[DFT-LDA] Pd2ZrP2 in P-3m1: average volume per atom = 15.9 Å^3/atom
[r²SCAN] ScSbO4 in Cmmm: lattice constant a = 6.611 Å, b lattice parameter = 6.887 Å, c lattice constant = 3.138 Å, density ρ = 5.362 g/cm³, average nearest-neighbor distance ⟨d_NN⟩ = 1.996 Å, min. Sb–1NN distance = 1.948 Å
[HSE] TaBiO4 in I4_1/a: theoretical smallest direct gap = 4.835 eV; vs experiment: TaBiO4 (P-1): band gap = 2.77 eV (powder, UV-visible diffuse reflectance)
[BLYP] TaZr3C4 in Cmmm: E_f = -0.95 eV per atom